compound  space group  system  theory  remark  result  expt.
O9Pb3Ti2Zr  Cmm2  -  DFT-PBE  -  volume per atom 14.3 A^3/atom  -
Co4Fe5Mn  P4/mmm  -  DFT-PBEsol  doubtful  near-Fermi-level density of states (DOS, window half-width ≈ 0.2 eV) 0.896 states/eV per atom; spin polarization P close to the Fermi level -17.69 %  -
zincospiroffite (O8Te3Zn2)  -  +3% (001) biaxial strain, out-of-plane dimension fixed  DFT-PBEsol  -  energy relative to the unstrained structure 8.822 meV/atom; avg. in-plane stress (+ = tension) 3.233 GPa  -
Ba2BiNbO6  P4/mmm  pressure: 5 GPa  DFT (LDA)  -  calculated electronic band gap 0.00 eV  Ba2BiNbO6 (double perovskite, R-3): band gap = 2.8 eV (film, 300 K, UV-vis-NIR absorption)
sinoite (disilicon dinitride oxide)  -  +3% (010) biaxial strain, out-of-plane dimension fixed  DFT-PBE  -  average distance from each atom to its closest neighbor 1.702 Å; d_min(O–first shell) 1.662 Å; d_max from O to its first coordination shell 1.662 Å  -
BaGeK2O4  I-4  -  SevenNet-0 (machine-learned potential)  without LO-TO splitting  highest optical phonon frequency at Γ 681 cm-1  -
BeF6Pd  R-3  -3.6% isotropic strain within the (0001) plane  WC  -  directional harmonic mean hole mass ⟨1/m_h*⟩⁻¹ 3.317 mₑ  -
MgZnO2  Cm  -  HSE06@PBE  -  calculated electronic band gap 3.73 eV  Mg0.5Zn0.5O (alloy): band gap = 4.5 eV (film)
C2HfN3Nb4  R3m  +0.8% isotropic strain within the (0001) plane  DFT-PBEsol  -  near-Fermi-level density of states (DOS, window half-width ≈ 0.2 eV) 0.350 states/eV per atom; energy relative to the unstrained structure 2.123 meV/atom; avg. in-plane stress (+ = tension) 3.994 GPa  -
aluminum antimonate  P63mc  -  SevenNet-l3i5 (machine-learned potential)  -  volume per atom 23.9 A^3/atom  -
Al2As3Ga4N3  P3m1  -1% isotropic strain within the (0001) plane  DFT (r2SCAN)  -  near-Fermi-level density of states (DOS, window half-width ≈ 0.4 eV) 0.066 states/eV per atom; energy relative to the unstrained structure 2.060 meV/atom; avg. in-plane stress (+ = tension) -1.986 GPa  -
Cd3HgS3Se  Pm  under uniaxial strain of +3% in the [001] direction, other dimensions fixed  GLLB-SC  -  calculated electronic band gap 1.18 eV  -